BaNiTe2O8 (R-3), spins up-up-down / HSE06 / net magnetic moment μ 0.06 Bohr magnetons per atom
C7H4BrNS (No. 4) / LDA (remark: doubtful: it includes the strain energy of another functional's geometry) / ΔHf 0.04 eV per atom
Tl2YBiS4 (Imma) / r2SCAN (remark: doubtful: it includes the strain energy of another functional's geometry) / relative energy taking the P2/m atomic ordering with 46% unlike-species pairs as zero 145.7 meV atom⁻¹
CdPb4SSe4 (I4/m) / PET-MAD-S 1.6 (machine-learned potential) / ΔHf -0.67 eV per atom
V2GaGe (P63/mmc) / PBEsol / elastic stiffness c44 128.5 GPa / polycrystalline Poisson's ratio ν (Hill average) 0.358
CS2 (P42/mnm), at 3 GPa / r²SCAN+D3(BJ) / cell volume per atom 21.1 A^3/atom
Bi2GdO4Cl (No. 123), -3% (001) biaxial strain / PBEsol / lattice parameter along the a axis 3.751 angstrom / lattice constant c 9.084 angstrom / mass density 8.764 g/cm^3 / ⟨dNN⟩ 2.357 angstrom / smallest first-neighbour distance of bismuth 2.200 angstrom / maximum distance from Bi to its first-shell neighbors 2.200 angstrom; vs expt.: unstrained Bi2GdO4Cl (P4/mmm): a = 3.876, c = 8.922 Å (powder, diffraction)
TiO2 (titanium dioxide) (No. 194), P = 8 GPa / r²SCANh / calculated smallest direct gap 5.011 eV; vs expt.: TiO2 (anatase, I41/amd) at ambient pressure: smallest direct gap = 3.5 eV
Sc2SeTe2 (No. 160) / r²SCAN+rVV10 / harmonic average of the effective mass of holes over crystal directions 0.306 m₀
MoMnF6 (No. 194) / HSE06 / maximum local spin moment 4.750 μ_B
Al5PtCoTa (No. 25) / r2SCAN / mass density 8.210 g/cm^3 / ⟨dNN⟩ 2.596 angstrom / lattice parameter along the a axis 3.681 angstrom / cell length b 3.779 angstrom / lattice constant c 8.286 angstrom / mean bond length between the Pt site and its 12 nearest neighbours 2.740 angstrom
NiAs-type barium oxide, P = 12 GPa / TASK (remark: doubtful) / harmonic average of the effective mass of holes over crystal directions 0.995 m₀
C2N2S3 (No. 62), lattice fixed to that of C2N2Se3 / MS-PBEl / electron effective mass 0.97 m₀
FeB-type manganese monoboride, [010] axis strained uniaxially by +0.75% / optPBE-vdW / DOS near EF (about ±0.2 eV) 0.605 states/eV per atom / spin polarization near the Fermi level 30.16 % / maximum local spin moment 1.817 μ_B
AlFeRuZr (No. 216) / r2SCAN / DOS near EF (about ±0.2 eV) 0.943 states/eV per atom / avg. Fermi velocity vF 2.307 10⁵ m/s / spin polarization near the Fermi level -83.15 % / elastic stiffness c11 107.7 GPa / elastic stiffness c12 120.3 GPa / elastic stiffness c44 8.07 GPa
AlIn4Hf5 (No. 123) / HSE06 / ΔHf -0.26 eV per atom